Simulation summary

Formula, Space group, System, experiment, Method, Remark, Result
W2SSe3, C2/m, -, -, GFN1-xTB (tight binding), -, energy relative to the Imm2 order 5.972 meV/atom
Ni3N (nickel nitride), P6_322, uniaxially strained by +0.5% along [1-100], -, PET-OMat-S (machine-learned potential), -, volume 9.9 Å³ per atom
SrGeBr6, R-3m, -, -, SOGGA, -, computed smallest direct gap 0.564 eV
V9MoW, Cm, at 1.5 GPa, -, SG4, -, density of states within about 0.4 eV of the Fermi level 1.351 states/eV per atom
CaAgZnSi2 (calcium silver zinc silicide), F222, F222 atomic arrangement, -, r2SCAN+SOC, -, density of states within about 0.4 eV of the Fermi level 0.196 states/eV per atom; energy relative to the I-4m2 order -1.981 meV/atom
Ru2AlB2 (ruthenium aluminum boride), Cmmm, -, -, PBEsol, -, computed band gap 0.00 eV
GaAlSe2 (gallium aluminum selenide), P-6m2, -, -, HSE06+D3, -, computed band gap 1.97 eV
WGaP (tungsten gallium phosphide), C2, -, -, PBEsol, doubtful: it relaxed to a cell whose proportions differ from the given one's by over 8%, density of states within about 0.2 eV of the Fermi level 0.266 states/eV per atom
K2CAs2, C2/m, -, -, optB88-vdW, -, hole mass (harmonic mean over directions) 1.001 m_e
Sr4AuHg3 intermetallic, Pmm2, -, -, PBEsol, doubtful: it relaxed to a cell whose proportions differ from the given one's by over 8%, elastic Debye temperature 125.6 K
Mg5Pt6Al intermetallic, Immm, -, -, r2SCAN+rVV10, -, formation energy -0.93 eV per atom
TiNiGe (titanium nickel germanide), P-62m, P = 20 GPa, -, PET-OMat-S (machine-learned potential), -, volume 12.6 Å³ per atom
Rb4Ta3NbO12 (rubidium tantalum niobium oxide), Im-3m, -, -, HSE06, -, computed band gap 3.20 eV
Y4Co2InGa3 intermetallic, Cm, uniaxially strained by +3% along [010], -, PBEsol, -, "density of states within about 0.2 eV of the Fermi level 0.802 states/eV per atom; energy relative to the unstrained cell 1.602 meV/atom; uniaxial stress, positive in tension 0.613 GPa"
scheelite NbLuO4, -, "+2.4% equibiaxial strain in (001), other strain components zero", -, SevenNet-l3i5 (machine-learned potential), -, "energy relative to the unstrained cell 15.47 meV/atom; mean in-plane stress, positive in tension 7.899 GPa"
PtWSe2Te2, P-3m1, -, -, rVV10, -, computed band gap 0.00 eV
UCo2Si2 (uranium cobalt silicide), P4/nmm, -, -, PBEsol, -, volume 13.8 Å³ per atom
C2F3N, Cmc21, at 3 GPa, -, HSE06+D3, -, computed band gap 8.71 eV
C10H14O4Pt, P-1, (001) plane strained biaxially by -1%, -, rVV10, doubtful, hole mass (harmonic mean over directions) 2.141 m_e
Pb3HgSe4, P4/mmm, -, -, HSE06, -, computed band gap 0.00 eV
V2WMn2 intermetallic, R-3m, in the V2WMo2 lattice, -, r2SCAN, doubtful, mean distance to the nearest neighbour 2.621 Å; mean distance from the Mn site to its 8 nearest neighbours 2.686 Å
ZrCu4Cd, F-43m, -, -, HSE12, -, lowest optical phonon at the zone centre (negative if imaginary) 110.5 cm⁻¹
CaNi2Pd2Pb6 intermetallic, Amm2, -, -, PET-OMat-S (machine-learned potential), -, formation energy -0.12 eV per atom
WCoPt6, Fmmm, -, -, HSE06, doubtful, volume 14.9 Å³ per atom
Lu2AlSi2 (lutetium aluminum silicide), Immm, -, -, PET-OMat-S (machine-learned potential), -, formation energy -0.68 eV per atom
HgBrI, Cmc2_1, P = 2 GPa, "HgBrI (alloy, Cmc21) at ambient pressure: band gap 2.7 eV (approximate absorption edge from UV-vis diffuse reflectance)", SG4, -, computed band gap 1.85 eV
AuCuBr6 (gold copper bromide), P-3, -, -, LDA, doubtful: it includes the strain energy of another functional's geometry, energy relative to the R-3 order 10.52 meV/atom
Li2MgCdF6, P4/mmm, -, -, PET-MAD-S 1.6+D3(BJ) (machine-learned potential), -, formation energy -2.81 eV per atom
Sc5SeP4, R-3m, -, -, MACE-MPA-0 (machine-learned potential), -, elastic constant C44 79.25 GPa; Poisson's ratio (Hill average) 0.194; longitudinal speed of sound in a polycrystal 6.941 km/s; transverse speed of sound in a polycrystal 4.277 km/s; elastic Debye temperature 525.5 K
C2H5N11O2, P-1, -, "volume 10.44 Å³/atom (153 K, diffraction)", r2SCAN+D3(BJ), -, volume 10.2 Å³ per atom
CoGa2O6 (cobalt gallium oxide), Pnnm, ferromagnetic, -, PBEsol, -, magnetic moment 0.33 μB per atom
SrCaMg2Ag4 intermetallic, Pmm2, -, -, PET-MAD-S 1.6 (machine-learned potential), -, volume 24.6 Å³ per atom